First-principles data

Task: estimate the GGA-PBEsol result for substitutional hafnium on the palladium site (HfPd) in B2 PdAl (12.5% Hf doping).
Answer: DOS near E_F (about ±0.4 eV) 0.329 states/eV per atom

Task: estimate the rev-vdW-DF2 result for intermetallic ZrTaNb₂ [P4/mmm].
Answer: DOS near E_F (about ±0.4 eV) 1.474 states/eV per atom

Task: estimate the SCAN result for substitutional carbon on the nitrogen site (CN) (site 1 of 4) in hafnium zirconium nitride HfZr₆N₇ [I4/mmm] (14.3% C doping).
Answer: DOS near E_F (about ±0.4 eV) 0.294 states/eV per atom

Experimentally, BP (F-43m) has a band gap of 2.0 eV (300 K).
Q: What does M06-SX give for BP (boron monophosphide) [Fmm2]?
A: The computed bandgap energy is 0.63 eV.

Q: What does r²SCAN+D3(BJ) give for a free-standing 2D crystal of vanadium tin selenide VSn₂Se₆ [C2/m] (1-layer slab) (remark: doubtful: the cells may differ in a second way, such as a distortion that only some of them made, so their differences needn't come from the stated change)?
A: The computed bandgap energy is 0.00 eV.

Task: estimate the GGA-PBEsol result for intermetallic Pt₅Cu₇ (010) [C2/m] (4.0 Å thick).
Answer: work function 4.90 eV

Q: What does GGA-PBEsol give for a neutral rubidium-site vacancy (VRb) in rubidium iron selenide RbFeSe₂ [C2/c] (32 atoms/cell) (remark: doubtful)?
A: The total magnetic moment per cell is 0.349 Bohr magnetons and the highest spin moment of any atom is 2.704 Bohr magnetons.

Q: What does r²SCAN give for intermetallic Sc₂NiAl [Pmm2]?
A: The unit-cell parameter a is 3.259 Å, the b-axis lattice constant is 4.529 Å and the c-axis length is 4.804 Å.

Q: What does GGA-PBEsol give for Sr₂GaSbP (100) [P2₁/m] (7.0 Å thick)?
A: The computed bandgap energy is 0.00 eV.

Task: estimate the GGA-PBEsol result for Sn2Zr3Se8 [C2/m].
Answer: volume per atom 26.9 A^3/atom

Task: estimate the r²SCAN+rVV10 result for the rubidium lithium rhodium fluoride RbLiRhF₆ [P312].
Answer: highest spin moment of any atom 0.656 Bohr magnetons

Q: What does r²SCAN give for substitutional arsenic on the tellurium site (AsTe) (site 3 of 4) in Cd₃SeTe₂ [Cm] (1 of 12 replaced)?
A: The unit-cell parameter a is 14.97 Å, the b-axis lattice constant is 4.518 Å, the c-axis length is 12.75 Å, the average nearest-neighbor distance at the 4-coordinate dopant site is 2.589 Å and the volumetric strain based on volume per atom is -1.327 %.